{"compound": "BaSrO2", "space_group": "R-3m", "method": "DFT (PBEsol)", "average volume per atom [A^3/atom]": 25.6}
{"compound": "rhombohedral Sc4GaN5", "space_group": "R-3m, rhombohedral", "method": "DFT (PBE)", "average volume per atom [A^3/atom]": 11.2}
{"compound": "cubic barium zirconium oxide", "system": "+4.5% equibiaxial strain in (001)", "method": "DFT (PBE)", "average volume per atom [A^3/atom]": 16.2, "measured": "unstrained BaZrO3 (Pm-3m): volume 14.73 Å³/atom (diffraction)"}
{"compound": "orthorhombic TaMoGeSi3", "space_group": "Amm2, orthorhombic", "system": "-1.5% equibiaxial strain in (001)", "method": "DFT (PBEsol)", "average volume per atom [A^3/atom]": 13.9}
{"compound": "rhombohedral HfTiCN", "space_group": "R3m, rhombohedral", "method": "DFT (PBEsol)", "average volume per atom [A^3/atom]": 10.7}
{"compound": "rhombohedral SnSi4C5", "space_group": "R3m, rhombohedral", "system": "+0.75% equibiaxial strain in (10-10)", "method": "PET-MAD-S 1.6 (machine-learned potential)", "average volume per atom [A^3/atom]": 11.6}
{"compound": "monoclinic TiNbGe2Si2", "space_group": "C2, monoclinic", "system": "+1.6% equibiaxial strain in (100)", "method": "PET-MAD-S 1.6 (machine-learned potential)", "average volume per atom [A^3/atom]": 15.5}
{"compound": "YTaAg2Cu8", "space_group": "R3m", "method": "SevenNet-l3i5 (machine-learned potential)", "average volume per atom [A^3/atom]": 14.3}
{"compound": "tetragonal LiMgBi", "space_group": "P4/nmm, tetragonal", "method": "PET-OMat-S (machine-learned potential)", "average volume per atom [A^3/atom]": 23.5}
{"compound": "gray tin (elemental tin)", "system": "-0.5% equibiaxial strain in (001)", "method": "LAK", "average volume per atom [A^3/atom]": 37.8, "measured": "unstrained Sn (Fd-3m): volume 34.19 Å³/atom (diffraction)"}
{"compound": "monoclinic NaP2BiSe6", "space_group": "P21, monoclinic", "method": "MACE-MPA-0 (machine-learned potential)", "average volume per atom [A^3/atom]": 27.2}
{"compound": "tetragonal LiLaSb2", "space_group": "P4/nmm, tetragonal", "system": "-1.5% equibiaxial strain in (001)", "method": "DFT (PBEsol)", "average volume per atom [A^3/atom]": 25.4}